DFT results

When InGaP₂ (P3m1, no. 156) is calculated with GLLB-SC, the electron effective mass is 0.12 m_e. Experimentally, InGaP2 (alloy, F-43m) has an electron mass of 0.092 m_e (film, optically detected cyclotron resonance).